PtMnSi (P-6m2, #187) by r2SCAN meta-GGA => net magnetization 0.99 T, degree of spin polarisation at the Fermi energy -39 % [observed: PtMnSi (orthorhombic TiNiSi-type, Pnma): saturation moment per atom = 1 μB (in a saturating field, 2 K, pulsed-field magnetisation up to 600 kOe)]
Na8As2Se (C2/m, #12) by r2SCAN+rVV10 => formation energy -0.71 eV per atom
Ce3Au6Sn5 (Pmmn), 119Sn Mössbauer spectrum by r2SCAN meta-GGA => ⟨δ⟩ relative to CaSnO3 or SnO2 1.90 mm/s
Ta4Co2C (Fd-3m) by r2SCAN + spin-orbit coupling => spin contribution to the magnetization 0.39 T
Sn3AgSc2 (C2/c, #15) by r2SCAN meta-GGA => closest Ag–Sn contact distance 2.94 Å, closest Sc–Sn contact distance 2.99 Å
La4Ga2Ge5 (P2/m) by r2SCAN meta-GGA => color coordinate L* 75, a* 3, CIE 1976 b* coordinate 1, C*_ab 3
Al4Ga3InCa2 (P-4m2, #115) by r2SCAN meta-GGA => number of electrons in occupied 5s states per In atom 1.0, indium 5s band centre (filled states only, Fermi level at zero) -6.30 eV, number of electrons in occupied 5p states per In atom 2.3, indium 5p band centre (filled states only, Fermi level at zero) -3.78 eV, number of electrons in occupied 4s states per Ga atom 1.1, gallium 4s band centre (filled states only, Fermi level at zero) -7.00 eV
Ca3Pd9B2Bi (P-3m1, #164) by r2SCAN meta-GGA => electronic DOS at the Fermi energy 0.16 per eV per atom
SrOHAt (Pnma, #62) by r2SCAN meta-GGA => volume 23.7 Å^3/atom
La3ScIn2 (Cmmm) by r2SCAN meta-GGA => volume 30.7 Å^3/atom
ZrRuZn11 (C2/m) by r2SCAN meta-GGA => number of electrons in occupied 4d states per Zr atom 3.6, zirconium 4d band centre (filled states only, Fermi level at zero) -1.88 eV, number of electrons in occupied 4d states per Ru atom 8.0, ruthenium 4d band centre (filled states only, Fermi level at zero) -2.19 eV, number of electrons in occupied 3d states per Zn atom 10, zinc 3d band centre (filled states only, Fermi level at zero) -7.67 eV
Tc4LuGe2 (Cmmm, #65) by r2SCAN meta-GGA => minimum Ge–Ge interatomic distance 2.44 Å, minimum Tc–Tc interatomic distance 2.52 Å, closest Lu–Ge contact distance 3.13 Å
CuAlI2Br2 (C2) by r2SCAN+rVV10 => closest Al–Br contact distance 2.33 Å, closest Cu–Br contact distance 2.48 Å, closest Al–I contact distance 2.55 Å
CaCu5-type Cu5La (P6/mmm, #191) by r2SCAN meta-GGA => 450 nm reflectance 46 %, 550 nm reflectance 51 %, 633 nm reflectance 60 %, 650 nm reflectance 64 %
RhNi2Y6 (Immm, #71) by r2SCAN meta-GGA => Im ε_inter at ħω = 3 eV 12, Im ε_inter at ħω = 5 eV 5.3
Bi4(Te2O10)(IO3)2Cl2 (Cc) by r2SCAN meta-GGA => hull distance 0.0 meV/atom, cohesive energy (E_coh) 3.46 eV per atom, calculated density 6.45 g/cc, formation energy with SOC -0.903 eV per atom